DFT results

formula  symmetry  measured  theory  maximum atomic magnetic moment μ_max [μB]  saturation magnetization [T]  absolute spin polarisation at the Fermi level [%]  energy of the lowest non-ferromagnetic order relative to the ferromagnetic state [meV per magnetic atom]
hexagonal Mn3Sn  P63/mmc  ordered moment 2.54 μB (single crystal, for Mn, single-crystal neutron diffraction at 300 K)  r2SCAN  3.90  0.00  0.00  -37